{"formula": "huanzalaite (WMgO₄)", "xc": "RPBE", "remark": "the highest of several in any direction", "ν_LO(Γ) [cm^-1]": 871}
{"formula": "Dy4GaSbS9", "sg": "Aea2", "xc": "HSE06+D3", "V/N [Å^3/atom]": 20.7, "experiment": "volume = 21.73 Å³/atom (293 K, diffraction)"}